DFT results

Mg2O8Zr3 (P6_3mc) was studied in MACE-MPA-0 (machine-learned potential), where its ΔE_f equals -3.2 eV atom⁻¹. Within PET-MAD-S 1.6 (machine-learned potential), GaIn3P2Sb2 (Cmm2) is found to have a ΔE_f of -0.3 eV atom⁻¹. Within DFT (PBE), a nanosheet of AsPSi2 is found to have a ΔE_f of -0.1 eV atom⁻¹. Bi3Br3Ga (Pm-3m) was studied in r2SCAN meta-GGA, where its ΔE_f equals -0.2 eV atom⁻¹. Within PET-OMat-S (machine-learned potential), YNi2B2C (I4/mmm) is found to have a ΔE_f of -0.5 eV atom⁻¹. Within r2SCAN meta-GGA, In4Ga2Al2Sb3As5 (Cm) (remark: doubtful: it includes the strain energy of another functional's geometry) is found to have a ΔE_f of -0.3 eV atom⁻¹. HfS2Se2Ti (Cm) was studied in DFT (PBE) (remark: doubtful: it includes the strain energy of another functional's geometry), where its ΔE_f equals -1.3 eV atom⁻¹. WMoSi4 (P2) was studied in DFT (PBE), where its ΔE_f equals -0.4 eV atom⁻¹. NaLiSc4Au2O8 (P-1) was studied in DFT (PBE), where its ΔE_f equals -2.5 eV atom⁻¹. Ge8S4Se3Te (Cm) was studied in rev-vdW-DF2, where its ΔE_f equals -0.3 eV atom⁻¹. Within AM05, AgSn2 (I4/mmm) (remark: doubtful: it includes the strain energy of another functional's geometry) is found to have a ΔE_f of 0.0 eV atom⁻¹. CGeSiSn (P3m1) was studied in PET-OMAD-S (machine-learned potential), where its ΔE_f equals 0.4 eV atom⁻¹. Within DFT (PBE), HfO6Sr2Ti (I4/m) is found to have a ΔE_f of -3.3 eV atom⁻¹. Within MACE-MPA-0 (machine-learned potential), CeNi2GaAs (I4mm) is found to have a ΔE_f of -0.7 eV atom⁻¹. Within DFT (PBE), tetragonal InTe2Tl (I4/mcm) is found to have a ΔE_f of -0.4 eV atom⁻¹. Within r2SCAN meta-GGA, Al4Cu3 (C2/m) is found to have a ΔE_f of -0.1 eV atom⁻¹. Within revTPSS, Ag4Mg3Sc (Im-3m) (remark: doubtful: it includes the strain energy of another functional's geometry) is found to have a ΔE_f of -0.2 eV atom⁻¹. Within DFT (PBE), Co3Ge2Mn3 (Amm2) is found to have a ΔE_f of -0.1 eV atom⁻¹. CdMgO8W2 (P2) was studied in DFT (PBE), where its ΔE_f equals -2.1 eV atom⁻¹. Within DFT (PBE), HfPtSi (Pnma) (remark: doubtful: it includes the strain energy of another functional's geometry) is found to have a ΔE_f of -1.1 eV atom⁻¹. Within PBE+D3(BJ), Bi4S5Sb4SeTe6 (Pm) is found to have a ΔE_f of -0.3 eV atom⁻¹. PtSe4Sn (C2/m) was studied in DFT-LDA (remark: doubtful: it includes the strain energy of another functional's geometry), where its ΔE_f equals -0.4 eV atom⁻¹. Within r2SCAN meta-GGA, LuNbO4 (P2/c) (remark: doubtful: it includes the strain energy of another functional's geometry) is found to have a ΔE_f of -3.5 eV atom⁻¹. InN2Sc (R-3m) was studied in r2SCAN meta-GGA, where its ΔE_f equals -1.0 eV atom⁻¹. Within SevenNet-l3i5 (machine-learned potential), Si7Sn5 (Cm) is found to have a ΔE_f of 0.2 eV atom⁻¹. Ge4Si5Sn (R3m) was studied in DFT (PBEsol), where its ΔE_f equals 0.1 eV atom⁻¹. Within r²SCAN+SOC, NbSi8Ta2Ti4V (Cmmm) (remark: doubtful: it includes the strain energy of another functional's geometry) is found to have a ΔE_f of -0.4 eV atom⁻¹. A nanosheet of Hf3S9SeZr2 (Cm) (1 layer) was studied in r²SCAN+D3(BJ), where its ΔE_f equals -1.8 eV atom⁻¹. Within DFT-LDA, zinc-blende CdS (remark: doubtful: it includes the strain energy of another functional's geometry) is found to have a ΔE_f of -0.7 eV atom⁻¹. As measured, it has a formation enthalpy of -147.6 kJ/mol, or -0.7651 eV/atom (powder, 298 K, oxide melt drop solution calorimetry). Within WC, AsSe3Tl3 (R3m) is found to have a ΔE_f of -0.3 eV atom⁻¹. GaSn (I-4m2) was studied in PET-OMat-S (machine-learned potential), where its ΔE_f equals 0.0 eV atom⁻¹. AsGaInN (R3m) was studied in PET-OMat-S (machine-learned potential), where its ΔE_f equals 0.2 eV atom⁻¹.